DFT results

GaAlAs2 (P3m1), +2.4% equibiaxial strain in (0001)
functional: GGA-PBEsol
electron effective mass: 0.09 mₑ

C15 TaV2 (Fd-3m), -4.5% biaxial strain in the (001) plane
functional: SevenNet-0 (machine-learned potential)
strain energy: 44.54 meV per atom
mean in-plane stress (negative in compression): -10.65 GPa

ZrSnSSe3 (P3m1), +1% equibiaxial strain in (0001)
functional: PBE+D3(BJ)
V/N: 24.8 Å3/atom

Ga3P2As (Imm2)
functional: PBE+D3
V/N: 21.4 Å3/atom

BiSb3S6, sheet, +1.6% biaxial strain in its plane
functional: PBE+D3(BJ)
calculated lowest direct bandgap: 1.075 eV

Ag2PbO2 (C2/c)
functional: SevenNet-0 (machine-learned potential)
V/N: 19.0 Å3/atom
experiment: volume 17.30 Å³/atom (diffraction)

4H-SiC (P63mc), +0.8% uniaxial strain along [1-100]
functional: GGA-PBEsol
lowest q = 0 optical phonon frequency ν_opt (minus sign if imaginary): 187.4 1/cm

Ti2N2O (Cmc21)
functional: B3LYP
calculated band-gap energy: 3.63 eV

PbSiGe2 (Pmm2), +4.5% uniaxial strain along [100], other dimensions held
functional: rev-vdW-DF2
strain energy: 13.88 meV per atom
uniaxial normal stress (compression negative): 3.444 GPa

Ba4HfSnTi2O12 (Amm2)
functional: GGA-PBEsol
cell parameter a: 8.102 angstrom
unit-cell parameter b: 8.129 angstrom
c: 8.230 angstrom
crystal density: 6.949 g/cc
mean distance to the closest neighbouring atom: 2.134 angstrom

AgCu2Sn (R3m)
functional: PBEsol+D3(BJ)
electronic density of states near the Fermi level (within about 0.2 eV): 0.226 states/eV per atom

Mg4TeSe3 (P-43m)
functional: GGA-PBE
calculated lowest direct bandgap: 2.112 eV

gamma-GaSe, -1.5% equibiaxial strain in (0001)
functional: PBE+D3(BJ)
remark: doubtful
total (electronic + ionic) dielectric constant: 10.1
experiment: unstrained GaSe (phase not stated): static permittivity 10.6 (in the basal plane)

SnSTe (P21/m), +2% equibiaxial strain in (010)
functional: LDA
electronic density of states near the Fermi level (within about 0.2 eV): 0.257 states/eV per atom

TaNbC2 (P-6)
functional: LDA
formation energy: -0.10 eV/atom

wurtzite SiGe
functional: r²SCAN
remark: without LO-TO splitting
highest optical phonon frequency at Γ: 415 1/cm
experiment: Si0.5Ge0.5 (diamond-type random alloy, Fd-3m): highest zone-centre phonon 490 cm⁻¹ (film, 300 K, Raman scattering)

InLiO (P-42m)
functional: PW91
electronic density of states near the Fermi level (within about 0.4 eV): 0.303 states/eV per atom

InSn (Cmme), -4.5% biaxial strain in the (100) plane, other dimensions held
functional: r²SCAN
electronic density of states near the Fermi level (within about 0.2 eV): 0.465 states/eV per atom
⟨v_F⟩: 10.93 10⁵ m/s

TiGeCSi (P3m1)
functional: rev-vdW-DF2
remark: doubtful: it includes the strain energy of another functional's geometry
formation energy: -0.01 eV/atom

KAgAl2F8 (Cmmm)
functional: HSE06@PBE
calculated lowest direct bandgap: 5.502 eV

Zr5C2N3 (R-3m)
functional: GGA-PBE
electronic density of states near the Fermi level (within about 0.2 eV): 0.235 states/eV per atom

cubic perovskite MgSnO3
functional: GW (G0W0 from PBE)
calculated lowest direct bandgap: 3.156 eV

Ca2TiGeN4 (I-4), -2% uniaxial deformation along [100]
functional: PET-OMAD-S+D3(BJ) (machine-learned potential)
V/N: 12.8 Å3/atom

Sc2InGaO6 (P-6m2)
functional: GGA-PBE
directionally averaged hole effective mass (harmonic mean): 1.208 mₑ